First-principles data

At the MS2 level, HfZrSi2O8 [No. 82] shows a calculated Eg of 4.63 eV.

According to r2SCAN+D3(BJ), SrGeTeO6 [P312] has a calculated Eg of 4.00 eV.

According to HSE06@PBE, La2Si3O9 [No. 176] has a calculated Eg of 6.82 eV.

According to PBEsol, Re3B [Cmcm] (-2.4% uniaxial strain along [100]) has a calculated Eg of 0.00 eV. Measurements on unstrained Re3B (Cmcm) find a band gap of 0 eV (a metal, no gap).

According to PBEsol, In4Ga3PAs6 [No. 160] (-1% uniaxial strain along [0001]) has a calculated Eg of 0.00 eV.

According to HSE06, CuPt-ordered In2PAs [R3m] has a calculated Eg of 0.87 eV.

At the rSCAN level, ordered Mg0.5Cd0.5Te [No. 156] shows a calculated Eg of 1.88 eV.

At the HSE06@PBE level, GeBi2Sb2Te7 [No. 164] (+2% biaxial strain in the (0001) plane) (remark: doubtful: the step to a band edge, which was taken from another method's bands, may not hold here) shows a calculated Eg of 0.36 eV.

According to GW (G₀W₀@LDA), YScAlN3 [No. 156] has a calculated Eg of 1.23 eV.

At the HSE06@PBE level, LiAgP2S6 [No. 5] shows a calculated Eg of 2.33 eV.

According to r2SCAN+D3(BJ), AlB2N3 [No. 187] has a calculated Eg of 0.00 eV.

According to HSE06@PBE, Ge4N4OS [No. 8] has a calculated Eg of 4.12 eV.

According to PBE, Sc2AlInN4 [No. 74] has a calculated Eg of 0.76 eV.

At the HSE06 level, a 2D form of MoS2 shows a calculated Eg of 2.15 eV.

According to PBE0@PBE, PdBr2 [No. 15] has a calculated Eg of 2.45 eV.

According to HSE06, ScTaO4 [No. 65] has a calculated Eg of 4.04 eV.

According to r2SCAN+D3(BJ), BiSb3SeTe5 [No. 8] (-1.2% biaxial strain in the (100) plane) (remark: doubtful: the gap is so narrow that the bands may be crossed or inverted) has a calculated Eg of 0.12 eV.

At the GLLB-SC level, tetragonal zircon BiVO4 [I41/amd] (at 3 GPa) shows a calculated Eg of 3.50 eV.

According to PBE+D3, Cu3PS4 [No. 26] has a calculated Eg of 0.00 eV.

According to WC, Lu2ScIn9 [No. 164] (-2.4% biaxial strain in the (11-20) plane) has a calculated Eg of 0.00 eV.

At the PBE level, gamma-Si3N4 [Fd-3m] shows a calculated Eg of 3.40 eV. Experiment gives it a band gap of 4.8 eV (cubic spinel, powder, soft X-ray absorption and emission spectroscopy).

According to HSE06@PBE, CsRbSn2I6 [P4/mmm] has a calculated Eg of 0.78 eV. As measured, Cs0.5Rb0.5SnI3 (alloy, Pnma) has a band gap of 1.5 eV (film, photoluminescence peak).

According to HSEsol, ordered Sn0.75Si0.25O2 [No. 47] (+2% biaxial strain in the (010) plane) has a calculated Eg of 2.06 eV.

According to PBE, RbHSO4 [No. 14] (on the lattice of CsHSO4) has a calculated Eg of 5.33 eV.

At the rVV10 level, Ge2As2Te5 [No. 164] shows a calculated Eg of 0.32 eV.

At the r²SCAN level, rhombohedral perovskite LaAlO3 shows a calculated Eg of 4.56 eV. Experiment gives it a band gap of 5.6 eV (single crystal, optical measurement).

According to HSE06, InScO3 [C2/m] (on the lattice of InGaO3) has a calculated Eg of 5.11 eV.

According to PBE, ordered In0.5Ga0.5Te [No. 140] (+1.2% biaxial strain in the (001) plane) has a calculated Eg of 0.00 eV.

At the HSE06@PBE level, KNbO2S [No. 99] (+4.5% biaxial strain in the (001) plane) shows a calculated Eg of 3.45 eV.

According to LDA, ordered Hf0.75Zr0.25O2 [No. 115] (+3% biaxial strain in the (100) plane) has a calculated Eg of 4.18 eV.

At the HSE06@PBE level, a 2D form of In2Ga2SSe3 (+2.4% biaxial strain in its plane) shows a calculated Eg of 1.90 eV.

According to MS2, MoSeTe [No. 186] (at 4 GPa) has a calculated Eg of 0.52 eV.